Q: What does MACE-MPA-0 (machine-learned potential) give for Pb2NbZrO6 (P4/mmm)?
A: The mean atomic volume is 14 Å³/atom.

Task: estimate the DFT (PBEsol) result for TiNbAlC (P-3m1) (+1.5% biaxial strain in the (0001) plane).
Answer: mean atomic volume 14 Å³/atom

Task: estimate the DFT (PBE) result for Ge₃C (#156).
Answer: mean atomic volume 18 Å³/atom

Task: estimate the SevenNet-0 (machine-learned potential) result for MnFe₃Ge₈ (#21).
Answer: mean atomic volume 15 Å³/atom

Q: What does DFT (PBE) give for LiCuO (#63)?
A: The mean atomic volume is 13 Å³/atom.
Measurements on LiCuO (I4/mmm) find a volume of 11.50 Å³/atom (diffraction).

Q: What does SevenNet-l3i5+D3(BJ) (machine-learned potential) give for LaAlO3 (Imma)?
A: The mean atomic volume is 11 Å³/atom.
As measured, LaAlO3 (Pm-3m) has a volume of 11.11 Å³/atom (diffraction).

Task: estimate the revTPSS result for InGaAs₂ (#156).
Answer: mean atomic volume 26 Å³/atom

Q: What does DFT (PBE) give for thiospinel CuTi2S4 (Fd-3m)?
A: The mean atomic volume is 18 Å³/atom.
When CuTi2S4 (Fd-3m) is measured, the volume is 17.89 Å³/atom (293 K, diffraction).